DFT results

When cubic Ga₄As₃N (P4̄3m) is calculated with DFT (PBEsol), the calculated Vickers hardness (empirical relation) is 6.503 GPa, the vL (polycrystal) is 5.051 km s⁻¹, the transverse acoustic velocity vT in polycrystalline form is 2.786 km s⁻¹ and the elastic Debye temperature θD is 344.2 K.
When diamond-cubic Ge (Fd3̄m) is calculated with DFT-LDA, the calculated Vickers hardness (empirical relation) is 7.385 GPa, the vL (polycrystal) is 5.051 km s⁻¹, the transverse acoustic velocity vT in polycrystalline form is 3.009 km s⁻¹ and the elastic Debye temperature θD is 352.2 K. Experiment gives it a Knoop hardness of 800 kgf/mm² (diamond, 298 K), a longitudinal speed of sound of 5.41 km/s, a transverse speed of sound of 3.207 km/s (cubic, 0 K) and a Debye temperature of 370 K (diamond structure, approximate value).
When cubic Al₄PN₃ (P4̄3m) is calculated with PET-OMAD-S (machine-learned potential), the calculated Vickers hardness (empirical relation) is 10.82 GPa, the vL (polycrystal) is 9.233 km s⁻¹, the transverse acoustic velocity vT in polycrystalline form is 4.913 km s⁻¹ and the elastic Debye temperature θD is 701.3 K.
We ran GFN1-xTB (tight binding) on cubic GaAs and found that its calculated Vickers hardness (empirical relation) is 4.467 GPa, its vL (polycrystal) is 4.375 km s⁻¹, its transverse acoustic velocity vT in polycrystalline form is 2.436 km s⁻¹ and its elastic Debye temperature θD is 279.6 K. Measurements on GaAs (F-43m) find a Knoop hardness of 750 kgf/mm² (cubic, 298 K), a longitudinal speed of sound of 5.24 km/s, a transverse speed of sound of 3.35 km/s (single crystal, 300 K, piezoelectrically active shear mode) and a Debye temperature of 344 K (cubic).
When SnSi3C4 (P-43m) is calculated with PET-MAD-S 1.6 (machine-learned potential), the calculated Vickers hardness (empirical relation) is 23.66 GPa, the vL (polycrystal) is 9.462 km s⁻¹, the transverse acoustic velocity vT in polycrystalline form is 5.922 km s⁻¹ and the elastic Debye temperature θD is 856.3 K.
We ran CHGNet 0.3.0 (machine-learned potential) on C (Fd-3m) and found that its calculated Vickers hardness (empirical relation) is 37.08 GPa, its vL (polycrystal) is 13.58 km s⁻¹, its transverse acoustic velocity vT in polycrystalline form is 8.377 km s⁻¹ and its elastic Debye temperature θD is 1540 K. In the lab, it shows a Knoop hardness of 103 GPa (diamond), a longitudinal speed of sound of 18000 m/s (diamond, average value), a transverse speed of sound of 12.304 km/s (cubic, 0 K) and a Debye temperature of 1840 K (diamond, approximate value).
We ran MACE-MPA-0 (machine-learned potential) on c-BN and found that its calculated Vickers hardness (empirical relation) is 46.36 GPa, its vL (polycrystal) is 14.88 km s⁻¹, its transverse acoustic velocity vT in polycrystalline form is 9.459 km s⁻¹ and its elastic Debye temperature θD is 1704 K. In the lab, it shows a Knoop hardness of 4500 kgf/mm², or 44.13 GPa (cubic, 298 K), a longitudinal speed of sound of 16420 m/s (zinc blende, average calculated from measured elastic moduli), a transverse speed of sound of 11200 m/s (zinc blende, orientational average, inelastic X-ray scattering) and a Debye temperature of 1700 K (zincblende).
When cubic ordered Sn₀.₁₂₅Si₀.₈₇₅ (P4̄3m) is calculated with DFT-LDA, the calculated Vickers hardness (empirical relation) is 8.730 GPa, the vL (polycrystal) is 7.268 km s⁻¹, the transverse acoustic velocity vT in polycrystalline form is 4.306 km s⁻¹ and the elastic Debye temperature θD is 514.8 K.
When zinc blende BP is calculated with PET-OMAD-S (machine-learned potential), the calculated Vickers hardness (empirical relation) is 20.18 GPa, the vL (polycrystal) is 10.60 km s⁻¹, the transverse acoustic velocity vT in polycrystalline form is 6.666 km s⁻¹ and the elastic Debye temperature θD is 967.0 K. When it is measured, the microindentation hardness is 37 GPa (sphalerite (L.T.)) and the Debye temperature is 982 K.
When diamond cubic Si (Fd-3m) is calculated with spline MEAM (force field), the calculated Vickers hardness (empirical relation) is 7.276 GPa, the vL (polycrystal) is 8.388 km s⁻¹, the transverse acoustic velocity vT in polycrystalline form is 4.548 km s⁻¹ and the elastic Debye temperature θD is 556.5 K. Measurements on Si (Fd-3m) find a Vickers hardness of 12 GPa, a longitudinal speed of sound of 9.05 km/s, a transverse speed of sound of 5.4 km/s and a Debye temperature of 647 K (calorimetric, low-temperature limit, T to 0 K).
We ran DFT (PBEsol) on cubic Ge₅C₃ (P4̄3m) and found that its calculated Vickers hardness (empirical relation) is 14.96 GPa, its vL (polycrystal) is 6.787 km s⁻¹, its transverse acoustic velocity vT in polycrystalline form is 4.134 km s⁻¹ and its elastic Debye temperature θD is 560.1 K.
When In3GaSb4 (P-43m) is calculated with revPBE+D3 (remark: doubtful), the calculated Vickers hardness (empirical relation) is 2.226 GPa, the vL (polycrystal) is 3.443 km s⁻¹, the transverse acoustic velocity vT in polycrystalline form is 1.645 km s⁻¹ and the elastic Debye temperature θD is 169.5 K.
When cubic ordered InSb₀.₂₅As₀.₇₅ (P4̄3m) is calculated with DFT (PBEsol), the calculated Vickers hardness (empirical relation) is 3.658 GPa, the vL (polycrystal) is 3.885 km s⁻¹, the transverse acoustic velocity vT in polycrystalline form is 2.070 km s⁻¹ and the elastic Debye temperature θD is 222.6 K.
When cubic ordered InSb₀.₇₅P₀.₂₅ (P4̄3m) is calculated with DFT-LDA (remark: doubtful), the calculated Vickers hardness (empirical relation) is 2.883 GPa, the vL (polycrystal) is 3.712 km s⁻¹, the transverse acoustic velocity vT in polycrystalline form is 1.839 km s⁻¹ and the elastic Debye temperature θD is 194.7 K.
We ran GFN1-xTB (tight binding) on zinc blende InP (F4̄3m) and found that its calculated Vickers hardness (empirical relation) is 3.899 GPa, its vL (polycrystal) is 4.750 km s⁻¹, its transverse acoustic velocity vT in polycrystalline form is 2.385 km s⁻¹ and its elastic Debye temperature θD is 266.6 K. In experiments on it, the Vickers hardness is 4.2 GPa, the longitudinal speed of sound is 5.13 km/s (zincblende, 300 K), the transverse speed of sound is 3.1 km/s (zincblende, 300 K) and the Debye temperature is 321 K.
When α-Sn (Fd3̄m) is calculated with PET-MAD-S 1.6 (machine-learned potential), the calculated Vickers hardness (empirical relation) is 2.883 GPa, the vL (polycrystal) is 3.388 km s⁻¹, the transverse acoustic velocity vT in polycrystalline form is 1.858 km s⁻¹ and the elastic Debye temperature θD is 187.4 K. In the lab, Sn (Fd-3m) shows a Debye temperature of 210 K (gray, calorimetric, low-temperature limit). In the lab, Sn (I41/amd) shows a Vickers hardness of 5 kgf/mm², or 0.049 GPa (typical value) and a transverse speed of sound of 1670 m/s, or 1.67 km/s (298 K, rolled). In the lab, Sn (white, I41/amd) shows a longitudinal speed of sound of 3.3 km/s (298 K).
We ran DFT (PBE) on GaSb-I and found that its calculated Vickers hardness (empirical relation) is 4.295 GPa, its vL (polycrystal) is 3.951 km s⁻¹, its transverse acoustic velocity vT in polycrystalline form is 2.317 km s⁻¹ and its elastic Debye temperature θD is 246.1 K. Experimentally, it has a Knoop hardness of 4.5 GPa, a longitudinal speed of sound of 4.26 km/s (298 K), a transverse speed of sound of 2.52 km/s and a Debye temperature of 266 K (referred to 0 K).
When InSb-I is calculated with PET-OMat-S (machine-learned potential), the calculated Vickers hardness (empirical relation) is 2.472 GPa, the vL (polycrystal) is 3.321 km s⁻¹, the transverse acoustic velocity vT in polycrystalline form is 1.744 km s⁻¹ and the elastic Debye temperature θD is 175.1 K. Measurements on it find a microindentation hardness of 220 kgf/mm², a longitudinal speed of sound of 3.7 km/s, a transverse speed of sound of 1.91 km/s (293 K) and a Debye temperature of 206 K (calorimetric).
When cubic InB₃As₄ (P4̄3m) is calculated with DFT (PBEsol) (remark: doubtful), the calculated Vickers hardness (empirical relation) is 8.694 GPa, the vL (polycrystal) is 5.747 km s⁻¹, the transverse acoustic velocity vT in polycrystalline form is 3.244 km s⁻¹ and the elastic Debye temperature θD is 418.1 K.
We ran GFN1-xTB (tight binding) on cubic ordered Si₀.₅Sn₀.₅ (F4̄3m) and found that its calculated Vickers hardness (empirical relation) is 3.564 GPa, its vL (polycrystal) is 4.636 km s⁻¹, its transverse acoustic velocity vT in polycrystalline form is 2.306 km s⁻¹ and its elastic Debye temperature θD is 255.3 K.
We ran GFN1-xTB (tight binding) on 3C-SiC (F-43m) and found that its calculated Vickers hardness (empirical relation) is 20.73 GPa, its vL (polycrystal) is 11.46 km s⁻¹, its transverse acoustic velocity vT in polycrystalline form is 6.818 km s⁻¹ and its elastic Debye temperature θD is 1002 K. In the lab, it shows a Vickers hardness of 2500 kgf/mm² (β, pressureless-sintered dense commercial ceramic), a longitudinal speed of sound of 11.2 km/s (cubic) and a Debye temperature of 1200 K (3C, 300 K). In the lab, SiC (phase not stated) shows a transverse speed of sound of 7.27 km/s.